1. rhombohedral ScInN₂ (R3m, #160): PET-MAD-S 1.6+D3(BJ) (machine-learned potential) G_H 47.28 GPa, E_Hill 127.4 GPa, elastic stiffness coefficient c11 226.1 GPa, elastic stiffness coefficient c12 106.8 GPa, elastic stiffness coefficient c13 86.13 GPa, elastic stiffness coefficient c33 238.9 GPa
2. rhombohedral Ca₂MgGa₃ (R3̄m, #166): PET-MAD-S 1.6 (machine-learned potential) G_H 30.19 GPa, E_Hill 73.76 GPa, elastic stiffness coefficient c11 81.93 GPa, elastic stiffness coefficient c12 28.51 GPa, elastic stiffness coefficient c13 16.38 GPa, elastic stiffness coefficient c33 112.1 GPa
3. monoclinic Ba₂Sr₂AsSe₂I (P2/m, #10): PET-OMat-S+D3(BJ) (machine-learned potential) G_H 20.09 GPa, E_Hill 50.57 GPa, Γ-point frequency of the computational cell's topmost phonon branch 151.9 cm^-1, E_mix (ref. Ba₄AsSe₂I and Sr₄AsSe₂I, both P2/m) 25.14 meV atom⁻¹, isotropic Poisson ratio (VRH) 0.258, v_L (polycrystal) 3.601 km s⁻¹
4. orthorhombic TaCo₅ (Cmmm, #65): MACE-MPA-0 (machine-learned potential) G_H 101.9 GPa, E_Hill 262.6 GPa, isotropic Poisson ratio (VRH) 0.289, v_L (polycrystal) 5.543 km s⁻¹, transverse sound velocity v_t of the polycrystalline aggregate 3.020 km s⁻¹, Debye temperature derived from elastic moduli 440.7 K
5. trigonal InGa₂AlSb₄ (P3m1, #156): PET-MAD-S 1.6 (machine-learned potential) G_H 26.23 GPa, E_Hill 66.39 GPa, elastic stiffness coefficient c11 85.42 GPa, elastic stiffness coefficient c12 31.46 GPa, elastic stiffness coefficient c13 22.77 GPa, elastic stiffness coefficient c33 100.5 GPa
6. trigonal TaTiSn₂C₄ (P3m1, #156): PET-OMat-S (machine-learned potential) G_H 48.93 GPa, E_Hill 131.4 GPa, elastic stiffness coefficient c11 242.6 GPa, elastic stiffness coefficient c12 104.5 GPa, elastic stiffness coefficient c13 80.56 GPa, elastic stiffness coefficient c33 241.7 GPa
7. trigonal PtAuIn₂ (P3̄m1, #164): PET-OMat-S (machine-learned potential) G_H 22.63 GPa, E_Hill 61.62 GPa, elastic stiffness coefficient c11 83.84 GPa, elastic stiffness coefficient c12 58.69 GPa, elastic stiffness coefficient c13 53.20 GPa, elastic stiffness coefficient c33 211.3 GPa
8. hexagonal close-packed osmium: PET-OMAD-S (machine-learned potential) G_H 238.3 GPa, E_Hill 592.3 GPa, elastic stiffness coefficient c11 709.8 GPa, elastic stiffness coefficient c12 232.8 GPa, elastic stiffness coefficient c13 191.1 GPa, elastic stiffness coefficient c33 808.1 GPa [experimental value: shear modulus 275.2 GPa (single crystal, Hill average of measured single-crystal constants), Young's modulus 675.2 GPa (single crystal, Hill average of measured single-crystal constants), C11 749.5 GPa (single crystal, 300 K), C12 229.9 GPa (single crystal, 300 K), C13 217.8 GPa (single crystal, 300 K), C33 819.9 GPa (single crystal, 300 K)]
9. orthorhombic Hf₂Zr₂CN₃ (Pmmm, #47): PET-MAD-S 1.6 (machine-learned potential) G_H 148.0 GPa, E_Hill 360.8 GPa, isotropic Poisson ratio (VRH) 0.219, v_L (polycrystal) 6.364 km s⁻¹, transverse sound velocity v_t of the polycrystalline aggregate 3.817 km s⁻¹, Debye temperature derived from elastic moduli 547.2 K
10. monoclinic Mg₄Se₃Te (Cm, #8): MACE-MPA-0 (machine-learned potential) G_H 16.01 GPa, E_Hill 42.77 GPa, Γ-point frequency of the computational cell's topmost phonon branch 279.9 cm^-1, isotropic Poisson ratio (VRH) 0.336, v_L (polycrystal) 4.415 km s⁻¹, transverse sound velocity v_t of the polycrystalline aggregate 2.195 km s⁻¹
11. tetragonal CsRbNa₂Se₂ (P4mm, #99): LDA G_H 10.91 GPa, E_Hill 28.65 GPa, elastic stiffness coefficient c11 45.82 GPa, elastic stiffness coefficient c12 10.47 GPa, elastic stiffness coefficient c13 20.34 GPa
12. Mn5Ir (C2/m): MACE-MPA-0 (machine-learned potential) (remark: not the ground state) G_H 97.60 GPa, E_Hill 243.9 GPa, isotropic Poisson ratio (VRH) 0.250, v_L (polycrystal) 5.204 km s⁻¹, transverse sound velocity v_t of the polycrystalline aggregate 3.006 km s⁻¹, Debye temperature derived from elastic moduli 434.4 K
13. tetragonal PbCd₃S₄ (I4̄2m, #121): SevenNet-0+D3(BJ) (machine-learned potential) G_H 9.82 GPa, E_Hill 27.66 GPa, elastic stiffness coefficient c11 59.52 GPa, elastic stiffness coefficient c12 45.83 GPa, elastic stiffness coefficient c13 46.45 GPa, elastic stiffness coefficient c33 57.81 GPa
14. tetragonal MgAg₂Se₄ (I4₁/a, #88): HSE06 G_H 14.80 GPa, E_Hill 40.40 GPa, elastic stiffness coefficient c11 69.22 GPa, elastic stiffness coefficient c12 23.68 GPa, elastic stiffness coefficient c13 54.50 GPa, elastic stiffness coefficient c33 93.16 GPa
15. rhombohedral Hg₅Se₂Te₃ (R3m, #160): PET-MAD-S 1.6 (machine-learned potential) G_H 10.22 GPa, E_Hill 28.30 GPa, elastic stiffness coefficient c11 60.63 GPa, elastic stiffness coefficient c12 32.21 GPa, elastic stiffness coefficient c13 28.18 GPa, elastic stiffness coefficient c33 67.57 GPa
16. Nb2MoPt (Fm-3m): SevenNet-l3i5 (machine-learned potential) G_H 28.43 GPa, E_Hill 81.70 GPa, elastic stiffness coefficient c11 225.9 GPa, elastic stiffness coefficient c12 209.5 GPa, elastic stiffness coefficient c44 60.84 GPa, isotropic Poisson ratio (VRH) 0.437
17. monoclinic LaSc₂In₃Te₆ (Cm, #8): PBEsol G_H 16.73 GPa, E_Hill 42.86 GPa, Γ-point frequency of the computational cell's topmost phonon branch 215.9 cm^-1, E_mix (ref. ScInTe₂ and LaInTe₂, both R3m) 11.80 meV atom⁻¹, isotropic Poisson ratio (VRH) 0.281, v_L (polycrystal) 3.051 km s⁻¹
18. trigonal NaCaLaH₆ (P3, #143): PET-MAD-S 1.6 (machine-learned potential) G_H 32.22 GPa, E_Hill 75.25 GPa, elastic stiffness coefficient c11 67.10 GPa, elastic stiffness coefficient c12 18.12 GPa, elastic stiffness coefficient c13 15.52 GPa, elastic stiffness coefficient c33 115.4 GPa
19. Co2Sn3Pb (Fmm2): PET-OMat-S (machine-learned potential) G_H 44.70 GPa, E_Hill 114.1 GPa, Γ-point frequency of the computational cell's topmost phonon branch 198.3 cm^-1, isotropic Poisson ratio (VRH) 0.277, v_L (polycrystal) 3.845 km s⁻¹, transverse sound velocity v_t of the polycrystalline aggregate 2.137 km s⁻¹
20. cubic Sc₄P₃N (Pm3̄m, #221): PBEsol G_H 78.05 GPa, E_Hill 190.9 GPa, Γ-point frequency of the computational cell's topmost phonon branch 392.9 cm^-1, isotropic Poisson ratio (VRH) 0.223, v_L (polycrystal) 7.788 km s⁻¹, transverse sound velocity v_t of the polycrystalline aggregate 4.649 km s⁻¹
21. cubic NaSrAs (F4̄3m, #216): PET-MAD-S 1.6 (machine-learned potential) G_H 17.71 GPa, E_Hill 44.71 GPa, elastic stiffness coefficient c11 63.32 GPa, elastic stiffness coefficient c12 15.36 GPa, elastic stiffness coefficient c44 14.43 GPa, isotropic Poisson ratio (VRH) 0.262
22. hexagonal Rb₂Zn₂AsSb (P6̄m2, #187): PBEsol G_H 18.86 GPa, E_Hill 46.77 GPa, elastic stiffness coefficient c11 80.62 GPa, elastic stiffness coefficient c12 31.14 GPa, elastic stiffness coefficient c13 8.57 GPa, elastic stiffness coefficient c33 38.68 GPa
23. tetragonal RuTaO₄ (I4₁md, #109): PBEsol (remark: doubtful) G_H 103.9 GPa, E_Hill 275.4 GPa, elastic stiffness coefficient c11 577.7 GPa, elastic stiffness coefficient c12 46.09 GPa, elastic stiffness coefficient c13 191.6 GPa, elastic stiffness coefficient c33 356.2 GPa
24. Sc6TaO12 (R-3): MACE-MPA-0 (machine-learned potential) G_H 70.12 GPa, E_Hill 183.5 GPa, elastic stiffness coefficient c11 246.6 GPa, elastic stiffness coefficient c12 116.5 GPa, elastic stiffness coefficient c13 109.9 GPa, elastic stiffness coefficient c33 274.6 GPa
25. monoclinic ZrSnTaSe₄Te₂ (Cm, #8): PET-OMAD-S (machine-learned potential) G_H 15.43 GPa, E_Hill 37.79 GPa, Γ-point frequency of the computational cell's topmost phonon branch 236.5 cm^-1, isotropic Poisson ratio (VRH) 0.225, v_L (polycrystal) 2.549 km s⁻¹, transverse sound velocity v_t of the polycrystalline aggregate 1.518 km s⁻¹
26. triclinic HfZr₃Sb₂ (P1, #1): MACE-MPA-0 (machine-learned potential) G_H 41.71 GPa, E_Hill 111.7 GPa, Γ-point frequency of the computational cell's topmost phonon branch 220.4 cm^-1, E_mix (ref. Zr₂Sb and Hf₂Sb, both I4/mmm) 1.896 meV atom⁻¹, isotropic Poisson ratio (VRH) 0.339, v_L (polycrystal) 4.463 km s⁻¹
27. rhombohedral CoIrSi₄ (R3̄m, #166): PET-OMat-S (machine-learned potential) G_H 46.31 GPa, E_Hill 127.2 GPa, elastic stiffness coefficient c11 223.8 GPa, elastic stiffness coefficient c12 110.5 GPa, elastic stiffness coefficient c13 158.7 GPa, elastic stiffness coefficient c33 214.5 GPa
28. orthorhombic Ga₂Al₂PN₃ (Pmm2, #25): PET-MAD-S 1.6 (machine-learned potential) G_H 90.45 GPa, E_Hill 227.7 GPa, isotropic Poisson ratio (VRH) 0.259, empirically estimated Vickers hardness 13.66 GPa, v_L (polycrystal) 8.009 km s⁻¹, transverse sound velocity v_t of the polycrystalline aggregate 4.570 km s⁻¹
29. rhombohedral Zn₆HgS₆Se (R3m, #160): Stillinger-Weber (force field) G_H 25.64 GPa, E_Hill 69.60 GPa, elastic stiffness coefficient c11 117.3 GPa, elastic stiffness coefficient c12 61.61 GPa, elastic stiffness coefficient c13 62.24 GPa, elastic stiffness coefficient c33 124.1 GPa
30. Cs2SiCl6 (Fm-3m): PBEsol G_H 6.16 GPa, E_Hill 15.73 GPa, elastic stiffness coefficient c11 18.15 GPa, elastic stiffness coefficient c12 8.55 GPa, elastic stiffness coefficient c44 7.28 GPa
31. orthorhombic Lu₂MnCo₂ (Immm, #71): MACE-MPA-0 (machine-learned potential) G_H 32.93 GPa, E_Hill 88.82 GPa, isotropic Poisson ratio (VRH) 0.349, v_L (polycrystal) 3.732 km s⁻¹, transverse sound velocity v_t of the polycrystalline aggregate 1.798 km s⁻¹, Debye temperature derived from elastic moduli 233.8 K
32. cubic TiGa₃N₄ (Pm3̄m, #221): PET-OMAD-S (machine-learned potential) G_H 149.2 GPa, E_Hill 371.5 GPa, Γ-point frequency of the computational cell's topmost phonon branch 588.5 cm^-1, E_mix (ref. GaN and TiN, both Fm3̄m) 116.9 meV atom⁻¹, isotropic Poisson ratio (VRH) 0.245, v_L (polycrystal) 8.043 km s⁻¹